- Nb3TiC2N2 (P-6m2), (11-20) surface, 4.6 Å thick layer: r2SCAN D(E) averaged from about 0.2 eV below to about 0.2 eV above EF 0.776 states/eV per atom
- CuAu-ordered AlGaN2, substitutional sulfur on the nitrogen site, sublattice concentration 1/16: revPBE+D3(BJ) theoretical largest spacing between adjacent energy levels near the Fermi level 2.130 eV, theoretical HOMO-LUMO gap 0.000 eV
- MnP-type NiSi (Pnma), (001) surface, 11.0 Å thick layer: RPBE D(E) averaged from about 0.2 eV below to about 0.2 eV above EF 0.371 states/eV per atom
- TiP (Fm-3m), neutral vacancy on the titanium sublattice, cell size N_atoms = 32: r2SCAN D(E) averaged from about 0.4 eV below to about 0.4 eV above EF 0.573 states/eV per atom
- Ni7CoFe8 (P2/m): PBEsol D(E) averaged from about 0.4 eV below to about 0.4 eV above EF 0.892 states/eV per atom, near-EF spin polarization -22.18 %, largest local magnetic moment (spin contribution) 2.534 μB
- PtHfS4 (C2/m): rev-vdW-DF2 average volume per atom 20.3 Å³/atom
- In3AlP4 (P-43m), neutral lithium at an interstitial site, cell size N_atoms = 32: r2SCAN greatest distance moved by any host atom 0.077 angstrom
- AlIn2As3 (Imm2), (100) surface, 4.2 Å thick layer: PBE+D3(BJ) CBM depth below vacuum 3.58 eV
- orthorhombic BaCl2 (Pnma): PET-OMat-S+D3(BJ) (machine-learned potential) average volume per atom 29.5 Å³/atom; vs expt.: volume = 29.24 Å³/atom (diffraction)
- GaInN2 (R3m), (11-20) surface, 8.5 Å thick layer: PBE specific surface energy 1.24 J m⁻²
- AgNa3O (R-3m), substitutional mercury on the silver site, sublattice concentration 1/7: PBE+D3(BJ) (remark: doubtful: it includes the strain energy of another functional's geometry) substitution energy E_sub -0.62 eV
- HfZrO4 (P21), (001) surface, 10.4 Å film: WC ionization potential (IP) 4.31 eV
- Al2PAs (R3m): HSE06 theoretical bandgap 2.07 eV
- YGe3 (Cmcm), (001) surface, 7.8 Å thick layer: r2SCAN avg. NN distance rNN 2.588 angstrom, film thickness t from the outermost nuclear positions 6.121 angstrom, minimum distance between any two atoms 2.430 angstrom
- SnGe2SiO8 (P2/m): PBEsol unit cell dimension a 4.423 angstrom, lattice constant b 2.924 angstrom, lattice parameter c 8.988 angstrom, ρ 6.001 g/cc, avg. NN distance rNN 1.867 angstrom, mean Sn–neighbor distance (6 nearest neighbors) 2.031 angstrom
- Ni2CoFeB2 (Fmm2), (110) surface, 5.4 Å thick layer: PBEsol D(E) averaged from about 0.2 eV below to about 0.2 eV above EF 0.947 states/eV per atom, near-EF spin polarization -44.92 %, largest local magnetic moment (spin contribution) 2.501 μB
- 1T-RhTe2, (10-10) surface, 16.9 Å thick layer: PET-OMAD-S (machine-learned potential) specific surface energy 0.80 J m⁻²
- cubic CeO2, (111) surface, 9.3 Å thick layer: HSE06 theoretical minimum direct band gap 3.669 eV; vs expt.: bulk CeO2 (fluorite, Fm-3m): smallest direct gap = 3.37 eV (powder, diffuse reflectance)
- Mo2Ta2CN3 (P3m1): PET-OMAD-S (machine-learned potential) stiffness matrix element C44 205.1 GPa, Hill-averaged Poisson ratio 0.256
- HfWC (P3m1), (11-20) surface, 6.2 Å film: PBEsol E_vac − EF 3.50 eV
- Ni2PtCo3Fe2 (Fmm2): EAM (force field) K0 188 GPa
- CuTa (R-3m): PBEsol unit cell dimension a 2.760 angstrom, lattice parameter c 13.69 angstrom, ρ 13.48 g/cc, avg. NN distance rNN 2.760 angstrom, minimum distance between any two atoms 2.760 angstrom
- Sn2ZrS6, substitutional phosphorus on the sulfur site (next to 1 Sn and 2 Zr) in a sheet, 8.33% P substitution: r2SCAN geometric thickness (center to center of the outermost atoms) 3.138 angstrom, ⟨d⟩ from the doped site to its 3 NNs 2.622 angstrom, change in the in-plane area per atom 1.021 %
- tetragonal SrSi2: optB88-vdW average volume per atom 22.9 Å³/atom; vs expt.: volume = 22.63 Å³/atom (diffraction)